compound & space group & system & method & remark & volume per atom [Å3/atom] & measured \\
\hline
NiPdSi & P4/nmm & - & DFT-HSE06 & - & 12.5 & - \\
Nb5V & Cmmm & - & DFT-r2SCAN & - & 17.3 & - \\
SrNbNO2 & I4cm & +1% uniaxial strain along [110] & r²SCAN+rVV10 & - & 13.3 & - \\
Mg$_2$SeTe & I-42d & (001)-plane biaxial strain: +1.2% & DFT-r2SCAN & - & 30.0 & - \\
Ni$_8$W & I4/mmm & - & MACE-MPA-0 (machine-learned potential) & - & 11.4 & - \\
NiPt$_2$W & I4/mmm & - & TPSS & - & 14.1 & - \\
Be$_5$STe$_4$ & R3m & (10-10)-plane biaxial strain: +2% & DFT-HSE06 & - & 21.3 & - \\
K2ThCu2S4 & C2/m & at 6 GPa & HISS & - & 20.9 & - \\
carbon diselenide (CSe$_2$) & Cmce & at 4.5 GPa & SCAN+rVV10 & - & 21.9 & - \\
orthorhombic Cd1 Cu2 Pb1 S2 Se2 & Fmm2 & - & PET-MAD-S 1.6 (machine-learned potential) & - & 23.7 & - \\
CSn$_3$ & P3m1 & - & PET-MAD-S 1.6 (machine-learned potential) & - & 23.2 & - \\
lead diselenide (PbSe$_2$) & I4/mcm & (001)-plane biaxial strain: +0.75% & DFT (LDA) & - & 25.5 & - \\
ZnRhV & P4/nmm & (001)-plane biaxial strain: -2% & PET-OMAD-S (machine-learned potential) & - & 13.1 & - \\
TaPt5 & C2/m & - & DFT-HSE06 & - & 15.4 & - \\
HgZn$_2$SeTe$_2$ & Cm & - & DFT-PBEsol & - & 27.9 & - \\
chalcopyrite-type zinc silicon diphosphide & - & - & HSE03 & - & 19.1 & - \\
Sc$_2$O & P6$_3$mc & - & DFT-r2SCAN & - & 15.6 & - \\
GaIn$_2$Y$_6$P$_3$ & C2/m & - & N12 & - & 24.3 & - \\
D022 Pt$_3$Ta & I4/mmm & - & AM05 & - & 15.3 & Pt3Ta (Pmmn): volume 15.39 Å³/atom (diffraction) \\
Zr2TiRh3 & P4/mmm & - & DFT (LDA) & - & 15.8 & - \\
CuGaSe2 & P3m1 & - & PET-OMat-S (machine-learned potential) & - & 22.9 & CuGaSe2 (I-42d): volume 21.76 Å³/atom (293 K, diffraction) \\
TiPdGe & Pnma & - & DFT-PBEsol & - & 15.2 & TiPdGe (P-62m): volume 15.52 Å³/atom (293 K, diffraction) \\
GeSi$_7$ & P3m1 & (10-10)-plane biaxial strain: -1.5% & DFT-r2SCAN & - & 19.9 & - \\
GaLuCsF$_7$ & Amm2 & - & DFT-r2SCAN & - & 15.0 & - \\
NiCoLaAs$_2$ & I-4m2 & -1% uniaxial deformation along [001] & DFT-HSE06 & doubtful & 17.7 & - \\
La3Ti3Al2C2 & Fmmm & - & DFT-r2SCAN & - & 21.0 & - \\
tetragonal AgCuAl2Te4 & I-42m & - & PET-OMat-S+D3(BJ) (machine-learned potential) & - & 28.4 & - \\
TaAl2 & Pmmn & - & DFT-HSE06 & - & 16.9 & - \\
NbW$_2$Ta & C2/m & - & DFT-r2SCAN & - & 16.8 & - \\
W$_3$HfS$_6$Te$_2$ & P3m1 & - & r²SCAN+D3(BJ) & - & 20.5 & - \\
AlCsS$_2$ & C2/c & - & r²SCAN+SOC & - & 31.3 & - \\
ZnAgCuPt & P4mm & - & rSCAN & - & 14.3 & - \\